C4H10INO (P21/c): calculated and measured properties

Volume. Calculations give 9.86 Å³/atom with r2SCAN+rVV10. Measurements give 10.38 Å³/atom (294 K, diffraction).